DFT results

formula & space group & functional & remark & result & expt. \\
\hline
goslarite (ZnSO$_4$·7H$_2$O) & - & rev-vdW-DF2 & - & elastic stiffness constant C$_{33}$ 36.5 GPa; elastic stiffness constant C$_{44}$ 12.2 GPa; elastic stiffness constant C$_{66}$ 19.0 GPa & - \\
Ge & - & vdW-DF3-opt2 & - & V/N 23.4 Å^3/atom & volume = 22.63 Å³/atom (298 K, diffraction) \\
K$_2$SO$_4$ & Pnma & r2SCAN+D4 & - & unit-cell edge length a 7.424 Å; b-axis length 5.709 Å; c-axis lattice parameter 9.988 Å & a = 7.423, b = 5.722, c = 10 Å (50 K, diffraction, on the paper's own axes) \\
CsCl-type RhGa & - & rVV10 & - & heat of formation -0.59 eV atom⁻¹ & formation enthalpy = -0.759 eV per atom (give or take 0.024, by direct synthesis calorimetry) \\
α-quartz-type GaAsO$_4$ & P3$_1$21 & DFT-r2SCAN & - & atomization energy per atom 4.50 eV atom⁻¹ & - \\
USi3 & Pm-3m & r2SCANh & - & V/N 16.3 Å^3/atom & volume = 16.36 Å³/atom (diffraction) \\
zinc-blende CuF & - & HSE06+D3 & - & unit-cell edge length a 4.810 Å & - \\
kagome CsTi$_3$Bi$_5$ & - & vdW-DF3-opt2 & - & unit-cell edge length a 5.780 Å; c-axis lattice parameter 9.375 Å & - \\
layered perovskite Sr$_2$RuO$_4$ & - & vdW-DF-cx & - & bulk modulus B$_0$ 150 GPa & - \\
HfB$_2$O$_5$ & P2$_1$/c & r2SCANh & - & theoretical bandgap energy 5.97 eV & - \\
Mn3Sn & P63/mmc & r2SCAN+rVV10 & in its own antiferromagnetic order & magnetic moment 0.00 μ_B/atom & - \\
Fe$_2$BP$_3$O$_{12}$ & P6$_3$/m & BLYP & - & heat of formation -2.00 eV atom⁻¹ & - \\
chalcopyrite ZnGeAs$_2$ & - & DFT-r2SCAN & - & atomization energy per atom 2.99 eV atom⁻¹ & - \\
rhombohedral Sb & R$\bar{3}$m & OFR2 & - & isotropic modulus of rigidity 28.9 GPa; isotropic Young's modulus 72.8 GPa; aggregate Poisson's ratio 0.260; elastic stiffness constant C$_{11}$ 114 GPa; elastic stiffness constant C$_{12}$ 37.2 GPa; elastic stiffness constant C$_{13}$ 33.4 GPa & shear modulus = 19 GPa, Young's modulus = 77.9 GPa (298 K), Poisson's ratio = 0.251, C11 = 101 GPa (α-As type), C12 = 30.9 GPa (295 K, quoted from Pace et al.), C13 = 26.15 GPa (trigonal, single crystal) \\
Na$_2$SrGeS$_4$ & R3c & HSE06+D3 & - & unit-cell edge length a 23.086 Å; c-axis lattice parameter 6.833 Å & a = 23.543, c = 6.946 Å (296 K, diffraction) \\
chalcostibite CuSbS$_2$ & Pnma & OFR2 & - & theoretical min. direct gap 0.94 eV & smallest direct gap = 1.6 eV (300 K, optical absorption) \\
hexagonal MgB$_2$ & - & DFT (LDA) & - & unit-cell edge length a 3.035 Å; c-axis lattice parameter 3.455 Å & a = 3.086, c = 3.521 Å (hexagonal) \\
Li$_2$Pt$_3$B & P4$_3$32 & B3LYP & - & heat of formation -0.73 eV atom⁻¹ & - \\
t-ZrO$_2$ & - & HSE06+D3 & - & ε(0) 37.6 & static permittivity = 26 (tetragonal, ceramic, 298 K, at 100 kHz) \\
KF & Fm$\bar{3}$m & DFT-PBE & - & zone-center transverse-optic mode frequency ω$_{TO}$ 165 cm-1 & zone-centre TO phonon = 190 cm⁻¹ (cubic) \\
AlSb & - & LAK & - & unit-cell edge length a 6.272 Å & a = 6.142 Å (cubic) \\
LaNiC$_2$ & Amm2 & B3LYP & - & V/N 14.4 Å^3/atom & - \\
orthorhombic GeS & Pnma & DFT-r2SCAN & - & heat of formation -0.26 eV atom⁻¹ & formation enthalpy = -69 kJ/mol (298 K) \\
α-BiB$_3$O$_6$ & C2 & r2SCAN0 & - & ε(0) 8.2 & static permittivity = 13.8 (α, single crystal, 298 K, eps33 component, constant stress, impedance method) \\